Ti4FeCo3 (space group P4/mmm) | PBEsol | magnetic moment per atom: 0.28 μ_B/atom
SrTi3O7 (space group P21/m), +1% uniaxial strain along [100] | r²SCAN | orientationally averaged effective hole mass (harmonic average): 2.349 m0 | E_strain: 0.495 meV per atom | axial stress under uniaxial loading (tensile positive): 1.544 GPa
ZrIrCo4 (space group F-43m), +1% uniaxial strain along [001] | PBEsol+DMFT | calculated energy band gap: 0.00 eV
Hg5Be2Te7 (space group R-3m) | r²SCAN | formation energy per atom: 0.04 eV/atom
Ru8Si (space group I4/mmm) | PBEsol | bulk elastic modulus: 311 GPa
C5RuSe5 (space group C2/c) | LDA | orientationally averaged effective hole mass (harmonic average): 1.057 m0
BaRh3Sn2 (space group P6/mmm), -3% biaxial strain in the (11-20) plane | PBEsol | mean in-plane stress σ_∥ (positive = tensile): -8.225 GPa
half-Heusler ZrPtPb | AM05 | lowest q = 0 optical phonon frequency ν_opt (minus sign if imaginary): 145.9 cm^-1
Fe2PtAu3Ir2 (space group Pmmm) | MACE-MPA-0 (machine-learned potential) | volume per atom: 15.4 Å3/atom
ZrNb2WC4 (space group R3m) | LDA | volume per atom: 11.1 Å3/atom
Cu3AgTiTe4 (space group I222) | r²SCAN | orientationally averaged effective hole mass (harmonic average): 1.212 m0
CuAl2-type dimolybdenum boride | PET-OMAD-S (machine-learned potential) | volume per atom: 11.9 Å3/atom [observed: volume 12.15 Å³/atom (diffraction)]